| compound | symmetry | system | theory | remark | result | experiment |
|---|---|---|---|---|---|---|
| HfSi4C5 | I-4 | - | DFT (PBE) | doubtful: it includes the strain energy of another functional's geometry | ΔHf -0.12 eV atom⁻¹ | - |
| HfWTi2Si4 | Pm | +1% biaxial strain in the (010) plane | SevenNet-l3i5 (machine-learned potential) | - | total energy per atom referenced to zero strain 1.790 meV/atom; mean biaxial stress (tension positive) 1.843 GPa | - |
| IrPtSi2 | P2_1/m | +0.75% biaxial strain in the (100) plane | DFT (PBEsol) | - | length of lattice vector a 5.397 Å; b 3.577 Å; unit-cell edge length c 6.080 Å; crystallographic density Dx 12.55 g/cm³; mean nearest-neighbour (NN) spacing 2.414 Å; shortest Ir–X distance (X in the first shell) 2.398 Å | - |
| D022 NbAl3 | - | - | DFT (PBEsol) | - | atomic volume 15.6 Å3/atom | - |
| tetragonal BaTiO3 | P4mm | -1.2% biaxial strain in the (001) plane | DFT (PBE) | without LO-TO splitting | highest Γ-point phonon frequency 606 cm^-1 | unstrained BaTiO3 (P4mm): highest zone-centre phonon = 515 cm⁻¹ (single crystal, Raman) |
| Co3NiSi4 | P2_1 | +3% biaxial strain in the (100) plane | DFT (PBE) | - | length of lattice vector a 4.351 Å; b 4.592 Å; unit-cell edge length c 9.189 Å; crystallographic density Dx 6.292 g/cm³; mean nearest-neighbour (NN) spacing 2.320 Å; shortest Co–X distance (X in the first shell) 2.310 Å | - |
| Ni8Ge5Si3 | Pm | +4.5% shear strain between [100] and [010] | DFT (PBE) | - | N(E) within ~0.4 eV of EF 0.317 states/eV per atom; total energy per atom referenced to zero strain 9.239 meV/atom; shearing stress 4.947 GPa | - |
| TaMo | Cmmm | - | PW91 | - | N(E) within ~0.2 eV of EF 0.717 states/eV per atom; average electron speed at the Fermi level 6.533 10⁵ m/s | - |
| HfGeO4 | P-4m2 | - | DFT (PBE) | - | ΔHf -2.27 eV atom⁻¹ | - |
| HfZrO4 | Pc | - | DFT-LDA | doubtful: it includes the strain energy of another functional's geometry | ΔHf -3.88 eV atom⁻¹ | - |
| B-Ta2O5 | - | - | SCAN | - | calculated band-gap energy 3.55 eV | Ta2O5 (phase not stated): band gap = 3.9 eV |
| LiNi2FeO4 | P-42_1m | - | PBE+U | - | atomic volume 11.2 Å3/atom | - |
| wurtzite AlN | - | at 5 GPa | DFT (PBEsol) | - | ΔV/V -2.343 % | - |
| MgCdZn2S4 | P3m1 | +1% biaxial strain in the (0001) plane, other dimensions held | HSE06@PBE | - | calculated band-gap energy 2.86 eV | - |
| TaNb3C2N2 | Pmm2 | -2.25% biaxial strain in the (100) plane, other dimensions held | DFT (PBE) | - | mean nearest-neighbour (NN) spacing 2.175 Å; shortest C–X distance (X in the first shell) 2.174 Å; longest C bond length in the first coordination shell 2.198 Å | - |
| CdI2-type PdTe2 | - | - | rev-vdW-DF2 | - | N(E) within ~0.2 eV of EF 0.509 states/eV per atom; average electron speed at the Fermi level 6.169 10⁵ m/s | - |
| CaCl2-type CaBr2 | Pnnm | - | vdW-DF-cx | - | atomic volume 32.2 Å3/atom | volume = 32.74 Å³/atom (diffraction) |
| BaSrTiZrO6 | F-43m | - | DFT (PBEsol) | - | length of lattice vector a 8.098 Å; crystallographic density Dx 5.754 g/cm³; mean nearest-neighbour (NN) spacing 2.157 Å | - |
| hcp Cd | P6_3/mmc | -4.5% biaxial strain in the (0001) plane | r2SCAN meta-GGA | doubtful | N(E) within ~0.2 eV of EF 0.236 states/eV per atom; average electron speed at the Fermi level 14.14 10⁵ m/s; total energy per atom referenced to zero strain 57.59 meV/atom | - |
| GaScAl2O6 | Pmma | Pmma order with 67% unlike pairs | DFT-LDA | - | direction-averaged hole mass mh (harmonic mean) 1.349 m_0 | - |
| TiBr2 | - | sheet | HSE06 hybrid DFT | - | calculated minimum direct band gap 0.919 eV | - |
| Sn4GeSi3 | Pmm2 | +2.4% biaxial strain in the (010) plane | DFT (PBEsol) | - | total energy per atom referenced to zero strain 11.05 meV/atom; mean biaxial stress (tension positive) 2.584 GPa | - |
| L21 LuAu2In | - | - | r2SCAN meta-GGA | - | length of lattice vector a 6.870 Å; crystallographic density Dx 14.01 g/cm³; mean nearest-neighbour (NN) spacing 2.975 Å; shortest Au–X distance (X in the first shell) 2.975 Å; longest Au bond length in the first coordination shell 2.975 Å | a = 6.822 Å |
| Pt5InPb | P4/mmm | - | DFT (PBE) | without LO-TO splitting | highest Γ-point phonon frequency 171 cm^-1 | - |